Computed values

Formula, Space group, Case, Theory, Remark, V/N [Å^3/atom], observed
hexagonal SiSn, P6_3mc, -, DFT-PBEsol, -, 26.9, -
rhombohedral Cd2Zn2S3Se, R3m, +3% uniaxial deformation along [0001], DFT (r2SCAN), -, 23.4, -
monoclinic SnSi5Ge5C, Cm, -, GFN1-xTB (tight binding), -, 21.4, -
trigonal Ga2TeSe, P-3m1, -1% isotropic strain within the (0001) plane, MACE-MPA-0+D3(BJ) (machine-learned potential), -, 26.6, -
hexagonal Na3Sb, P6_3/mmc, -, optB88-vdW, -, 29.4, volume 29.48 Å³/atom (diffraction)
Mg2SbBr, R3m, -, r²SCAN+rVV10, -, 32.1, -
monoclinic Sr2Ga3Al5, P2, -3.6% uniaxial deformation along [001], PET-MAD-S 1.6 (machine-learned potential), -, 21.2, -
low cristobalite (SiO2), -, -, DFT-PBEsol, doubtful, 14.7, volume 14.35 Å³/atom (diffraction)
monoclinic Au2AsPO8, C2, -, DFT-PBE, -, 16.0, -
orthorhombic Na3BiO4, Cmmm, -, DFT-PBEsol, -, 13.1, Na3BiO4 (P2/c): volume 13.08 Å³/atom (diffraction)
monoclinic Ga3AlO6, Cm, external pressure of 12 GPa, SevenNet-l3i5 (machine-learned potential), -, 9.9, -
cubic K2NaYF6, Fm-3m, -, DFT-PBE, -, 17.5, -
tetragonal TiNbO4, I-4m2, -1.2% isotropic strain within the (001) plane, vdW-DF, -, 12.9, -
orthorhombic GeSi2O6, C222, -0.75% isotropic strain within the (001) plane, SevenNet-0 (machine-learned potential), -, 14.8, -
cubic Al4As3P, P-43m, -, DFT-PBEsol, -, 22.7, -
hexagonal PtAu, P-6m2, -, DFT (r2SCAN), -, 16.4, -
MnP2FeO6, R3, -1% biaxial strain in the (0001) plane, DFT-PBE, -, 15.4, -
PbSiGe2, Pmm2, +4.5% uniaxial strain along [100], PET-OMAD-S (machine-learned potential), -, 26.5, -
orthorhombic Hf2ZrGeO8, Pmm2, -, MACE-MPA-0 (machine-learned potential), -, 11.2, -
orthorhombic WRe, Cmmm, +1% isotropic strain within the (100) plane, DFT-PBE, -, 15.7, -
hexagonal ScIrSb, P-62m, -, PET-MAD-S 1.6 (machine-learned potential), -, 19.0, -
gamma-InSe, R3m, -2% uniaxial strain along [0001], DFT (LDA), -, 27.2, -
Sn, Pm-3m, -, DFT-PBE, -, 29.9, "Sn (I41/amd): volume 27.06 Å³/atom (298 K, diffraction)"
InF3, Pm-3m, -3.6% biaxial strain in the (001) plane, MACE-MPA-0 (machine-learned potential), -, 17.5, unstrained InF3 (R-3c): volume 15.19 Å³/atom (diffraction)
orthorhombic InAlPAs, Pmm2, external pressure of 1 GPa, PBE+D3(BJ), -, 23.7, -
tetragonal Mn3O4, I4_1/amd, -0.75% uniaxial deformation along [001], MACE-MPA-0 (machine-learned potential), not the ground state, 12.0, unstrained Mn3O4 (I41/amd): volume 11.22 Å³/atom (diffraction)
orthorhombic HfZrSi2O8, Amm2, external pressure of 1.5 GPa, PET-OMat-S+D3(BJ) (machine-learned potential), -, 10.8, -
hexagonal Cr2MoN3, P-62c, -, SevenNet-l3i5 (machine-learned potential), -, 8.9, -
trigonal Ta2Nb4C3, P-3m1, -1.5% uniaxial deformation along [1-100], rev-vdW-DF2, "doubtful: the cells may differ in a second way, such as a distortion that only some of them made, so their differences needn't come from the stated change", 14.0, -
tetragonal perovskite BaTiO3, -, -, rigid-ion Morse (force field), doubtful, 12.8, volume 12.86 Å³/atom (diffraction)
monoclinic Mo4SSe7, Cm, +1.6% uniaxial deformation along [010], PBE+D3(BJ), -, 19.6, -
monoclinic In4Ga3As3Sb4, Cm, external pressure of 1.5 GPa, DFT-PBEsol, -, 28.4, -